Mg3Ir (P63/mmc): theory against experiment

Lattice constant c: calculated: DFT (r2SCAN) 8.204 Å; DFT (PBEsol) 8.202 Å; DFT (PBE) 4.637 Å | experiment: 8.229 Å (diffraction)
Lattice constant a: calculated: DFT (r2SCAN) 4.544 Å; DFT (PBE) 5.916 Å; DFT (PBEsol) 4.54 Å | experiment: 4.549 Å (diffraction)
Volume: calculated: PET-MAD-S 1.6 (machine-learned potential) 18.36 Å³/atom; PET-OMat-S (machine-learned potential) 18.79 Å³/atom; DFT (LDA) 16.58 Å³/atom; DFT (r2SCAN) 18.4 Å³/atom; DFT (PBE) 18.78 Å³/atom; DFT (PBEsol) 18.3 Å³/atom; PET-OMAD-S (machine-learned potential) 17.03 Å³/atom; BEEF-vdW 19.14 Å³/atom | experiment: 18.43 Å³/atom (diffraction)